{"formula": "rhombohedral CdIn4Sb4Se", "sg": "R3m, #160", "case": "Br interstitial (Br(i))", "xc": "the study of a defect (r2SCAN+rVV10, against HSE06's band edges)", "defect formation energy (DFE) with EF at the center of the band gap, under defect-favoring growth conditions [eV]": 1.66, "energy to form the interstitial from its elemental reservoir at a mid-gap Fermi level [eV]": 0.36}
{"formula": "NbAl31Sb8As24", "sg": "R3m", "xc": "r2SCAN+rVV10", "volume [Å3/atom]": 24.4}
{"formula": "hexagonal zirconium iron silicide ZrFe5Si3", "sg": "P63/m, #176", "xc": "r²SCAN", "remark": "the magnetic order is undecided", "net spin moment [Bohr magnetons per atom]": 1.18}
{"formula": "zinc-blende GaAs", "sg": "F-43m", "case": "Na on Ga's site", "xc": "r2SCAN, against HSE06's band edges", "acceptor ionisation energy (EA − EV) [eV]": 0.32, "energy separation between the deepest defect level and the nearest band edge [eV]": 0.67}
{"formula": "orthorhombic CrNdO3(111)", "xc": "r2SCAN+U", "remark": "may be polar", "surface energy γ [J/m^2]": 1.94}
{"formula": "monoclinic ordered Sc0.125Ga0.875N", "sg": "Cm, #8", "case": "Sn substituting for Sc (Sn(Sc))", "xc": "a hydrogen-like model (on r2SCAN's band mass)", "remark": "a hydrogen-like estimate", "EC − ED (HSE06) [eV]": 0.03, "HSE06 trap depth of the deepest defect level, relative to the nearest band edge [eV]": 0.03}
{"formula": "rhombohedral GeInTe3", "sg": "R-3, #148", "xc": "G0W0@r2SCAN", "calculated electronic energy gap Eg in the G0W0 approximation [eV]": 1.23}
{"formula": "monoclinic ordered GeTe0.5Se0.5", "sg": "Pm, #6", "case": "C interstitial (C(i))", "xc": "the study of a defect (r2SCAN+rVV10, against HSE06's band edges)", "defect formation energy (DFE) with EF at the center of the band gap, under defect-favoring growth conditions [eV]": 2.53, "energy to form the interstitial from its elemental reservoir at a mid-gap Fermi level [eV]": 2.53}
{"formula": "trigonal Ho2O2Se", "sg": "P-3m1, #164", "xc": "r2SCAN+rVV10", "volumetric mass density [g cm⁻³]": 8.76, "formation energy ΔEcp relative to the most competing phases [meV per atom]": -102}
{"formula": "LiCu7", "sg": "Fm-3m", "xc": "r²SCAN", "volume [Å3/atom]": 11.5}
{"formula": "orthorhombic scandium aluminum carbide Sc3AlC4(001)", "sg": "Immm, #71", "xc": "r²SCAN", "work function φ [eV]": 2.34}
{"formula": "2H-AgGaO2", "sg": "P63/mmc", "xc": "r2SCAN+U+rVV10", "formation energy [eV atom⁻¹]": -1.50}
{"formula": "Ni7Pt3", "sg": "Pmm2", "case": "interstitial Cu", "xc": "r²SCAN", "remark": "with one Ni atom pushed out of its site", "volume occupied by a single inserted Cu atom [Å³]": 18.9}
{"formula": "orthorhombic sodium vanadium oxide Na3VO4", "sg": "Pmn21, #31", "experiment": "Na3VO4 (phase not stated): formation enthalpy = -2.275 eV/atom (hexagonal)", "xc": "r2SCAN+rVV10", "formation energy [eV atom⁻¹]": -2.38}
{"formula": "cubic GdAu2In intermetallic", "sg": "Fm-3m, #225", "xc": "r²SCAN", "volumetric mass density [g cm⁻³]": 12.92, "formation energy ΔEcp relative to the most competing phases [meV per atom]": -31, "cohesive energy [eV atom⁻¹]": 4.06, "total DOS at the Fermi energy [per eV per atom]": 0.41}
{"formula": "monoclinic mercury cadmium telluride Hg2CdTe3", "sg": "Cc, #9", "xc": "the study of doping limits (r2SCAN, against HSE06's band edges)", "E_CBM − E_pin for n-type doping [eV]": -0.60, "p-type pinning energy relative to the VBM [eV]": -0.27}
{"formula": "hexagonal rubidium scandium sulfide RbSc3S4", "sg": "P63/mmc, #194", "xc": "r2SCAN+rVV10", "modulus of elasticity in shear [GPa]": 42, "tensile modulus [GPa]": 106}
{"formula": "hcp La(20-21)", "experiment": "La (A3 (hexagonal), P63/mmc): work function = 3.3 eV (thermionic emission)", "xc": "r²SCAN", "work function φ [eV]": 2.90}
{"formula": "Y3ZnSi2", "sg": "Pnma", "xc": "r²SCAN", "largest local moment [μ_B]": 0.12, "Js [T]": 0.00, "abs(P(EF)) [%]": 0.00, "FM stabilisation energy against the most favourable competing order [meV per magnetic atom]": -4}
{"formula": "cubic ordered Ca6Zr0.25Ti0.75O8", "sg": "Pm-3m, #221", "xc": "r2SCANh", "formation energy [eV atom⁻¹]": -3.30}
{"formula": "tetragonal GeS4Zn2(101)", "sg": "I-42m, #121", "xc": "r²SCAN", "remark": "on (101), next to S and Zn", "r2SCAN activation energy for dissociation of adsorbed H2 [eV]": 0.75, "H2 dissociation barrier starting from the gas-phase molecule at the r2SCAN level [eV]": 0.653, "final-state energy for H2 dissociation onto adjacent sites (r2SCAN) [eV]": 0.49, "ETS for H2 dissociation in r2SCAN [eV]": 0.65}
{"formula": "MgO", "sg": "Fm-3m", "experiment": "density = 3.579 g/cm³ (single crystal, 298 K)", "xc": "r2SCAN+U", "volumetric mass density [g cm⁻³]": 3.60, "formation energy ΔEcp relative to the most competing phases [meV per atom]": -1570}
{"formula": "orthorhombic TiFe14Al intermetallic", "sg": "Cmmm, #65", "xc": "r²SCAN", "remark": "40% if the elements aren't told apart", "percentage of total facet area from the dominant form in the equilibrium morphology [%]": 24}
{"formula": "NbIrTe5", "sg": "Cmcm", "xc": "r2SCAN+rVV10", "volumetric mass density [g cm⁻³]": 8.01, "formation energy ΔEcp relative to the most competing phases [meV per atom]": 68, "cohesive energy [eV atom⁻¹]": 4.19, "total DOS at the Fermi energy [per eV per atom]": 0.40}
{"formula": "trigonal Fe2Co3Ga intermetallic", "sg": "P-3m1, #164", "case": "(01-12) surface plane", "xc": "r²SCAN", "work function φ [eV]": 4.79}
{"formula": "hexagonal ScCd3 intermetallic", "sg": "P63/mmc, #194", "case": "(0001) surface plane", "xc": "r²SCAN", "surface energy γ [J/m^2]": 0.86}
{"formula": "Sc2Co3Si5", "sg": "C2/c", "case": "(001) surface", "xc": "RPBE", "O adsorption energy (RPBE) [eV]": -0.96, "C adsorption energy (RPBE) [eV]": 1.78, "RPBE adsorption energy difference E_ads(C) − E_ads(O) [eV]": 2.746}
{"formula": "tetragonal iridium tantalum oxide IrTaO4", "sg": "I41md, #109", "xc": "HSE", "calculated direct band gap [eV]": 2.51}
{"formula": "monoclinic magnesium zinc selenide MgZn2Se3", "sg": "Cc, #9", "xc": "r²SCAN", "volumetric mass density [g cm⁻³]": 4.54, "formation energy ΔEcp relative to the most competing phases [meV per atom]": 13, "cohesive energy [eV atom⁻¹]": 3.09}
{"formula": "tetragonal LaOSbSe2", "sg": "P4/nmm, #129", "experiment": "band gap = 1.0 eV (powder, diffuse reflectance)", "xc": "HSE", "calculated direct band gap [eV]": 0.16, "calculated band-gap energy (incl. SOC) [eV]": 0.00}
{"formula": "half-Heusler BiNiYb", "xc": "r2SCAN+rVV10", "net spin moment [Bohr magnetons per atom]": 0.00}
{"formula": "cubic Ta2VIr intermetallic", "sg": "Fm-3m, #225", "case": "(331) surface plane", "xc": "r²SCAN", "work function φ [eV]": 4.19}